First-principles data

CdO (Fm-3m), +1.6% biaxial strain in the (001) plane, other dimensions held / PBEsol (remark: without LO-TO splitting) / top optical phonon 262 cm-1; vs expt.: unstrained CdO (rocksalt, Fm-3m): highest zone-centre phonon 262 cm⁻¹ (infrared measurements)
tetragonal ordered InP0.6Sb0.4 (No. 119) / r2SCAN / bulk modulus 57 GPa